First-principles data

Within DFT-PBE, Ta5NbN6 (No. 189) is found to have a density of states N(E) averaged over approximately EF ± 0.4 eV of 0.104 states/eV per atom.
The neutral O interstitial in GaAlPAs (No. 25) (supercell of 32 atoms) was studied in PBE0@PBE, where its calculated largest energy gap near the Fermi level equals 2.627 eV and its calculated ε(lowest unoccupied) − ε(highest occupied) equals 2.627 eV.
Within DFT (LDA), the YTi2Ga4 (1 0 1) surface (No. 139) (thickness t = 12.5 Å) is found to have a density of states N(E) averaged over approximately EF ± 0.2 eV of 0.821 states/eV per atom.
Within DFT-PBEsol, the Nb2O5 (0 1 0) surface (No. 59) (thickness t = 19.3 Å) is found to have a CBM depth below vacuum of 4.61 eV. Experimentally, Nb2O5 (phase not stated) has an electron affinity of 4.33 eV.
the ordered Sn0.5Ge0.5 (1 0 0) surface (No. 69) (thickness t = 5.5 Å) was studied in MS2 (remark: doubtful), where its density of states N(E) averaged over approximately EF ± 0.2 eV equals 0.445 states/eV per atom.
Within DFT-PBEsol, La3Ag4Sn4 (No. 12) is found to have a density of states N(E) averaged over approximately EF ± 0.4 eV of 0.302 states/eV per atom.
In4As2PSb (I-4) was studied in DFT-r2SCAN (remark: doubtful: it includes the strain energy of another functional's geometry), where its mixing energy relative to In4P3Sb and In4As3Sb in the I-42m structure equals 3.065 meV/atom.
the HgCdSTe (11-20) surface (No. 156) (thickness t = 6.5 Å) was studied in WC, where its CBM depth below vacuum equals 3.65 eV.
beta-Ag2Te (P21/c) was studied in DFT-r2SCAN, where its lattice parameter a equals 7.988 Å, its unit-cell edge length b equals 4.501 Å, its c-axis length equals 9.053 Å and its β (conventional cell) equals 121.8 degrees. In experiments on Ag2Te (P21/c), a = 8.162, b = 4.467, c = 8.973 Å (monoclinic beta phase, P21/c setting, on the paper's own axes).
A sheet of β-InSe (P63/mmc) (3 layers) was studied in revPBE+D3, where its CBM depth below vacuum equals 4.51 eV. Experiment gives InSe (layered, R3m) an electron affinity of 4.45 eV (few layers).
Within DFT-HSE06, the (001) surface of rock-salt SnSe (Fm-3m) (6.0 Å film) is found to have a CBM depth below vacuum of 3.30 eV. Measurements on SnSe (orthorhombic (GeS-type, Pnma)) find an electron affinity of 4.03 eV ((100) face, photoemission plus optical absorption).
Within DFT (LDA), the (11-20) surface of AlB2-type CrB2 (P6/mmm) (7.4 Å film) is found to have a net magnetization of 0.15 μB/atom.